Simulation summary

| compound | symmetry | case | method | remark | result | observed |
|---|---|---|---|---|---|---|
| molybdenum monocarbide (MoC) | P21/m | - | DFT-r2SCAN | - | volume 11.2 Å³ per atom | - |
| tantalum tetratelluride (TaTe4) | P4/mcc | +2.25% shear strain between [110] and [001] | PET-OMat-S (machine-learned potential) | without LO-TO splitting | ω_max(Γ) 177 1/cm | - |
| HfSnS3Se | Pm | on the lattice of TiSnS3Se | rev-vdW-DF2 | - | electronic density of states near the Fermi level (within about 0.2 eV) 0.157 states/eV per atom | - |
| PdIrGe2 | Pmc21 | - | r2SCAN+rVV10 | - | electronic density of states near the Fermi level (within about 0.2 eV) 0.167 states/eV per atom | - |
| magnesium sulfide (MgS) | C2/m | - | B3PW91 | - | theoretical E_gap 4.21 eV | - |
| LuAlBr4Cl2 | C2 | - | HSE06+D3 | - | ω_max(Γ) of the simulation cell 349.5 1/cm; enthalpy of mixing ΔH_mix from the C2 end members LuAlCl6 and LuAlBr6 1.285 meV atom⁻¹ | - |
| dinickel germanide (Ni2Ge) | P63/mmc | -2% biaxial strain in the (0001) plane | DFT-PBEsol | - | electronic density of states near the Fermi level (within about 0.2 eV) 0.594 states/eV per atom; elastic strain energy 13.89 meV atom⁻¹; average in-plane stress (tensile positive) -9.822 GPa | - |
| AlPSiSe | P3m1 | - | MACE-MPA-0+D3(BJ) (machine-learned potential) | - | bulk modulus K 48 GPa | - |
| LiBa2AgBi2 | P-6m2 | - | revM06 | - | theoretical minimum vertical band gap 1.673 eV | - |
| hexagonal cadmium selenide | - | -0.75% uniaxial strain along [11-20] | DFT-HSE06 | - | theoretical E_gap 1.54 eV | unstrained CdSe (P63mc): band gap 1.7 eV (300 K) |
| silver hexafluorotantalate (AgTaF6) | P42/mcm | - | SevenNet-0 (machine-learned potential) | - | volume 15.7 Å³ per atom | volume 14.98 Å³/atom (diffraction) |
| Cu2Ag2SnSb | P4mm | - | MACE-MPA-0 (machine-learned potential) | without LO-TO splitting | ω_max(Γ) 152 1/cm | - |